Computed values

[HSE06] Bi2Sb2S3Te3 [C2/m]: calculated VBM–CBM gap = 0.5 eV
[PBEsol] chromium aluminum boride CrAl₂B₂ [Imm2, no. 44]: unit-cell edge length a = 3.057 Å, b lattice parameter = 7.262 Å, unit cell dimension c = 5.144 Å, ρ_calc = 3.710 g/cm^3, mean nearest-neighbor separation = 1.962 Å
[r2SCAN] Ga2InN3 [R3], +1.6% uniaxial strain along [0001]: conduction-band effective mass = 0.12 m_e
[PBE] strontium cerate [P3m1, no. 156]: m_h* (harmonic average over directions) = 3.159 m_e
[PBEsol] rubidium hexafluorosilicate [Fm-3m, no. 225], +0.5% uniaxial strain along [111]: unit-cell edge length a = 8.412 Å, ρ_calc = 3.493 g/cm^3, mean nearest-neighbor separation = 1.990 Å, minimum first-shell distance around Rb = 2.994 Å, largest Rb–ligand distance in the first coordination shell = 3.009 Å, mean transverse strain ε_trans = -0.163 %; vs experiment: unstrained Rb2SiF6 (Fm-3m): a = 8.44 Å (powder, Debye-Scherrer X-ray diffraction), density = 3.3383 g/cm³ (293 K)
[HSE06@PBE] SiP, sheet, -2% biaxial strain in its plane: calculated VBM–CBM gap = 2.6 eV
[PBEsol] HfGe₂SiO₈ [P3, no. 143] (remark: doubtful): m_h* (harmonic average over directions) = 2.761 m_e
[PBEsol] hafnium niobium nitride HfNbN₂ [P-3m1, no. 164] (remark: doubtful): electronic density of states near the Fermi level (within about 0.2 eV) = 0.282 states/eV per atom